Computed values

wolframite-type ScTaO4 by HSE06 -> calculated E_gap 5.86 eV
Pd4Al3Si in No. 146 by r2SCAN -> particle elongation (Gibbs–Wulff construction) 1.06, flatness of the equilibrium crystal shape 1, Wulff area fraction of the main facet family 28 %, Wulff-averaged surface energy 1.49 J/m^2, formation energy of a 5-nanometer particle -0.651 eV per atom, sphericity of the equilibrium crystal shape 0.94
Hf2ON2 in No. 1, point defect K_i by r2SCAN, against HSE06's band edges -> donor energy level below the bottom of the conduction band 0.33 eV, ionization energy of the deepest defect level, measured from the nearer band edge 0.33 eV
β-Mg2SiO4 by r2SCAN -> formation enthalpy -3.04 eV per atom [experimental value: formation enthalpy -2147 kJ/mol (powder, 298 K, drop-solution calorimetry)]
NiRh3 in No. 139 by r2SCAN -> volume per atom 13.1 A^3/atom
HfSnO4 in No. 65 by r2SCAN -> high-frequency dielectric constant ε_∞ 4.18, min. optical phonon freq. (Γ point) 121 cm⁻¹, highest zone-centre vibrational frequency including the LO shift 778 cm⁻¹
Nb5Sn (110) surface in No. 65 by r2SCAN -> work function φ 4.44 eV
NdFeO3 perovskite by r2SCAN+U+rVV10 -> density 6.96 g/cc, ΔE vs. competing phases -56 meV per atom [experimental value: density 6.96 g/cm³ (single crystal, X-ray density, X-ray diffraction)]
Y8Al7VO24 in No. 2 by r2SCAN (remark: the magnetic order is undecided) -> maximum local magnetic moment 1.46 μB, volume magnetization μ_0M 0.06 T, energy by which FM order is favored over the best competing order 0.0 meV per magnetic atom
YMgCu10 (120) surface in No. 47 by r2SCAN -> surface energy σ 1.49 J/m^2
La2SbN in P4/nmm by r2SCAN -> magnetic moment 0.00 μB/atom
Ag4ZnGa in No. 62 by r2SCAN -> incompressibility 102 GPa
CaHg15Be16Te32 in I-4 by HSEsol -> volume per atom 27.3 A^3/atom
LiPd2Sn in Fm-3m by r2SCAN -> calculated E_gap 0.00 eV
Tl2CdGeTe4 in No. 121 by HSEsol -> formation enthalpy -0.31 eV per atom
LuTaO4 in No. 13 by HSE06 -> calculated E_gap 6.03 eV
Ti5Se4 (110) surface in No. 87 by r2SCAN -> E_ads(F) from r2SCAN -1.752 eV
Bi11Sc12AsO48 in C2 by r2SCANh (remark: with spin-orbit coupling) -> ΔE vs. competing phases 51 meV per atom
YAlSiO5 in No. 55 by r2SCAN -> volume per atom 10.0 A^3/atom
Y3Mg2Tl in No. 164 by r2SCAN -> formation enthalpy -0.26 eV per atom
As2O3 in No. 4 by r2SCAN+rVV10 -> volume per atom 15.9 A^3/atom [experimental value: As2O3 (P21/c): volume 15.41 Å³/atom (diffraction)]
FeIr2 in Immm by r2SCAN -> density 17.97 g/cc, ΔE vs. competing phases 97 meV per atom, cohesive energy 6.35 eV per atom, density of states at the Fermi energy 0.95 per eV per atom
Ba4AuSn11O16 in No. 1 by r2SCAN -> volume per atom 19.7 A^3/atom
GaAl8 in No. 139 by r2SCAN -> incompressibility 89 GPa